First-principles data

PdSn2 (space group I41/acd) by r2SCAN meta-GGA → lattice constant a 6.531 Å, lattice constant c 24.566 Å [lab value: a = 6.491, c = 24.353 Å (diffraction)]
La3 Si2 (space group P4/mbm) by SCAN → lattice constant a 7.935 Å, lattice constant c 4.456 Å [lab value: a = 7.87, c = 4.5 Å]
HoAu3 (space group Pmmn) by rev-vdW-DF2 → lattice constant a 4.994 Å, lattice constant b 6.104 Å, lattice constant c 5.106 Å [lab value: a = 4.966, b = 6.06, c = 5.086 Å (diffraction, on the paper's own axes)]
CrAs (chromium arsenide) (space group Pnma) by PBE+D3 → lattice constant a 5.468 Å, lattice constant b 3.560 Å, lattice constant c 6.028 Å [lab value: a = 5.652, b = 3.469, c = 6.208 Å (powder X-ray diffraction, on the paper's own axes)]
Ge2 Mn1 Na2 Se6 (space group I4/mcm) by BLYP → lattice constant a 8.227 Å, lattice constant c 19.729 Å [lab value: a = 7.772, c = 19.077 Å (153 K, diffraction)]
KV4O10 (space group Cmcm) by r2SCAN+rVV10 → lattice constant a 3.641 Å, lattice constant b 11.464 Å, lattice constant c 18.668 Å [lab value: a = 3.678, b = 11.612, c = 18.633 Å (diffraction, on the paper's own axes)]
rock-salt neodymium nitride by rVV10 → lattice constant a 5.198 Å [lab value: a = 5.15 Å (NaCl type)]
In(OH)3 (indium hydroxide) (space group R-3) by LAK → lattice constant a 11.435 Å, lattice constant c 6.920 Å
CeRh3 (space group Pm-3m) by DFT (PBEsol) → lattice constant a 3.999 Å [lab value: a = 4.012 Å (Cu3Au type)]
β-beryllium iodide by MS2 → lattice constant a 12.854 Å, lattice constant c 21.027 Å [lab value: a = 12.19, c = 21.325 Å (diffraction)]
CsVO3 (cesium metavanadate) (space group Pbcm) by DFT (PBEsol) → lattice constant a 5.416 Å, lattice constant b 12.168 Å, lattice constant c 5.766 Å [lab value: a = 5.393, b = 12.249, c = 5.786 Å (diffraction, on the paper's own axes)]
cubic rubidium hexabromostannate by HSE06 hybrid DFT → lattice constant a 10.922 Å [lab value: a = 10.678 Å (powder X-ray diffraction)]
FeAl2O4 (iron aluminate) (space group Fd-3m) by r2SCAN meta-GGA → lattice constant a 8.135 Å [lab value: a = 8.12 Å (H1_1 (spinel type), diffraction)]
Mo1 O7 Te1 Zn2 (space group P2_1) by DFT (PBEsol) → lattice constant a 5.150 Å, lattice constant b 8.486 Å, lattice constant c 7.224 Å, cell angle β 100.27 degrees
Ca1 Cu1 O7 P2 (space group P2_1/c) by PBE0 → lattice constant a 5.244 Å, lattice constant b 8.075 Å, lattice constant c 13.337 Å, cell angle β 111.10 degrees
Nd10 O1 Se14 (space group I4_1/acd) by DFT (PBEsol) → lattice constant a 15.512 Å, lattice constant c 20.495 Å [lab value: a = 15.598, c = 20.629 Å (293 K, diffraction)]